When orthorhombic Li$_4$GeO$_4$ (space group Cmcm) is calculated with PBEsol, the ΔE$_f$ is -2.03 eV atom⁻¹.
When tetragonal InSb (space group P4/nmm) is calculated with r2SCAN, the ΔE$_f$ is -0.03 eV atom⁻¹. Experimentally, InSb (F-43m) has a formation enthalpy of -34.1 kJ/mol (298 K, tin solution calorimetry).
We ran r2SCAN+rVV10 on trigonal Hf$_2$BF$_2$ (space group P$\bar{3}$m1) and found that its ΔE$_f$ is -2.28 eV atom⁻¹.
When Fe2SiSe4 (space group P-42m) is calculated with r2SCAN, the ΔE$_f$ is -0.41 eV atom⁻¹.